Calculated properties

Calculations on a (0001) slab of Ra3Mo2O9 (R-3m) with HSE06, as a correction to r2SCAN+U (remark: about 1.6 eV more on a face of like energy; the crystal distorts in a learned potential) yield a HSE06 electron affinity of 2.01 eV and an E_vac − E_VBM (HSE06) of 5.31 eV. With HSE06, as a correction to r2SCAN, we obtain for the (10-10) surface of wurtzite ZnO (P63mc) a HSE06 electron affinity of 4.48 eV and an ionisation energy (IE) of the most stable crystal face calculated with HSE06 of 7.01 eV. In experiments on the (10-10) surface of ZnO (P63mc), the electron affinity is 4.6 eV ((10-10) face) and the ionisation energy is 7.82 eV ((10-10) face). Calculations on the (10-11) surface of Sr3VO4(AsO4) (R3) with HSE06, as a correction to r2SCAN (remark: a learned potential puts a cut that couldn't be used 0.07 J/m² lower) yield a HSE06 electron affinity of 0.41 eV and an E_vac − E_VBM (HSE06) of 6.02 eV. Calculations on the (0001) surface of TlYS2 (R-3m) with HSE06, as a correction to r2SCAN+rVV10 yield a HSE06 electron affinity of 2.10 eV. With HSE06, as a correction to r2SCAN, we obtain for a (101) slab of La2MoO6 (I-42m) (remark: about 0.5 eV more on a face of like energy) a HSE06 electron affinity of 1.53 eV and an E_vac − E_VBM (HSE06) of 6.71 eV. Calculations on a (100) slab of Gd2TiO5 (P2_1/c) with HSE06, as a correction to r2SCAN (remark: about 0.8 eV more on a face of like energy) yield a HSE06 electron affinity of 1.60 eV and an E_vac − E_VBM (HSE06) of 7.20 eV. With HSE06, as a correction to r2SCAN, we obtain for a (001) slab of K2Ra2BaO4 (Cm) a HSE06 electron affinity of 0.42 eV and an ionisation energy (IE) of the most stable crystal face calculated with HSE06 of 2.69 eV. With HSE06, as a correction to r2SCAN, we obtain for the (100) surface of Rb2MgO2 (I-42d) (remark: from the mean of two faces 1.9 eV apart; a learned potential puts a cut that couldn't be used 0.20 J/m² lower; the crystal distorts in a learned potential) a HSE06 electron affinity of -0.21 eV and an ionisation energy (IE) of the most stable crystal face calculated with HSE06 of 2.98 eV.